Calculations on C15 ZrCo2 (space group Fd-3m) (-1.6% uniaxial strain along [001]) with PBEsol yield a cell volume per atom of 13.0 Å³ per atom. Experimentally, unstrained ZrCo2 (Fd-3m) has a volume of 13.89 Å³/atom (diffraction).

Calculations on HfZrPtN (space group P-6m2) with PBEsol (remark: without LO-TO splitting) yield a highest Γ-point phonon frequency of 510 cm-1.

Calculations on BeMg2Zn2Te5 (space group R3m) (-2.4% uniaxial strain along [1-100]) with HSE06 yield a computed smallest direct gap of 2.583 eV.

With PET-MAD-S 1.6 (machine-learned potential), we obtain for calcite-type GaBO<sub>3</sub> (uniaxial strain ∥ [0001]: +0.8%) a cell volume per atom of 8.6 Å³ per atom. Experimentally, unstrained GaBO3 (R-3c) has a volume of 8.53 Å³/atom (100 K, diffraction).

With PBEsol, we obtain for Cu5 Pt1 (space group P2/m) a computed VBM–CBM gap of 0.00 eV.

With HSE06, we obtain for orthorhombic PdSi ((001) in-plane biaxial strain of -2%) a DOS within ~0.2 eV of E<sub>F</sub> of 0.223 states/eV per atom, an energy relative to the unstrained structure of 8.640 meV/atom and an average of the two in-plane principal stresses (tension taken as positive) of -4.686 GPa.

With HSE06, we obtain for Au4 Bi4 Si1 Sn1 (space group Pm) ((001) in-plane biaxial strain of +0.75%) a computed VBM–CBM gap of 0.00 eV.

Calculations on Pd7 Ti1 (space group I4/mmm) ((100) in-plane biaxial strain of +1.2%) with PBEsol yield a lowest zone-centre optic mode frequency (negative when imaginary) of 101.7 cm-1.